Calculated properties

Crystal  Symmetry  System  Functional  Average volume per atom [Å3/atom]  lab value
Sc6GaN7  #71  -  DFT (PBEsol)  11  -
MnC2O6  #14  -  r2SCAN+D3(BJ)  13  MnC2O6 (C2/c): volume 14.68 Å³/atom (diffraction)
In2SeS  #6  Pm ordering, 61% unlike pairs  PET-MAD-S 1.6+D3(BJ) (machine-learned potential)  28  -
EuSnN2  #156  -  DFT (PBE)  18  -
In2GaAlP4  I-4  +2% biaxial strain in the (100) plane  PET-MAD-S 1.6 (machine-learned potential)  23  -
SnSiGe  #8  +1.6% (100) biaxial strain  r2SCAN meta-GGA  26  -
Sc4In3N7  #166  R-3m ordering, 43% unlike pairs  PET-OMAD-S (machine-learned potential)  12  -
CoPb  Pm-3m  -  r2SCAN meta-GGA  18  -
BaY2Zr  #187  uniaxial strain ε = -1% along [1-100]  PET-MAD-S 1.6 (machine-learned potential)  34  -
alumotantite (aluminum tantalate)  -  -0.5% (010) biaxial strain  PET-MAD-S 1.6 (machine-learned potential)  10  unstrained AlTaO4 (Pbcn): volume 10.06 Å³/atom (diffraction)
EuO  Fm-3m  -  LAK  17  volume 17.01 Å³/atom (diffraction)
GaAlN2  #156  +1.6% (0001) biaxial strain  DFT (PBEsol)  11  -
BaMnSb2  #139  at a pressure of 4 GPa  DFT (PBEsol)  27  BaMnSb2 (I4/mmm) at ambient pressure: volume 31.22 Å³/atom (diffraction)
SiGeO4  #119  -  PET-OMAD-S (machine-learned potential)  10  -
MgZn2O3  #44  uniaxial strain ε = -2% along [010]  DFT (PBE)  12  -
TiSiC2  #186  -  PET-OMat-S (machine-learned potential)  12  -